First-principles data

| formula | space group | system | method | remark | result | experiment |
|---|---|---|---|---|---|---|
| tetragonal NbYO₄ | - | 2 GPa | HSE06 | - | theoretical smallest direct gap 5.758 eV | NbYO4 (C2/c) at ambient pressure: band gap = 4.1 eV (powder, absorption edge and luminescence excitation) |
| Fe₃MnY₂Ge₄ | C222 | - | MACE-MPA-0 (machine-learned potential) | - | formation energy from the elements -0.5 eV per atom | - |
| CoIr₃ | I4/mmm | -1% strain applied along the [001] axis | PBEsol | doubtful | E_MAE (easy axis > 0) -0.435 meV per atom; MAE per unit volume (positive for easy-axis anisotropy) -5.303 MJ/m³ | - |
| PbSn₃Au₂ | P4₂/mcm | - | GAM | doubtful: the k-mesh, or the interpolation on it, may be too coarse | average DOS within approximately ±0.4 eV of the Fermi level 0.626 states/eV per atom | - |
| NbHfS₂Te₂ | P3m1 | - | r2SCAN+rVV10 | - | average DOS within approximately ±0.2 eV of the Fermi level 0.580 states/eV per atom | - |
| ordered In₀.₁₂₅Ga₀.₆₂₅Al₀.₂₅P₀.₂₅As₀.₇₅ | Fmm2 | - | r2SCAN | - | maximum distance from Ga to its first-shell neighbors 2.457 angstrom | - |
| SnCd₂MgO₄ | Imm2 | 5 GPa | HSE06 | - | average DOS within approximately ±0.2 eV of the Fermi level 0.022 states/eV per atom | - |
| Pb3Cd2S5 | R3m | - | HSE06 | - | theoretical band gap Eg 1.7 eV | - |
| Pd₃Co | P4/nmm | - | PBEsol | - | polycrystalline transverse sound velocity 2.525 km/s; Debye temperature from elastic constants 353.8 K | - |
| CuGe₂O₅ | P-1 | fixed CdGe₂O₅ cell | PBEsol | - | net magnetization 0.1 μB per atom | - |
| C2Cl2FNS | P212121 | +2.4% biaxial strain in the (001) plane | HSE06+D3 | - | maximum distance from Cl to its first-shell neighbors 1.750 angstrom; strain along the (001) plane normal -1.955 % | - |
| Si₅Se₇ | C2/m | - | PBEsol | doubtful: the average over energy may be far from the value at the Fermi level itself, and can even change the other way | average DOS within approximately ±0.4 eV of the Fermi level 0.302 states/eV per atom | - |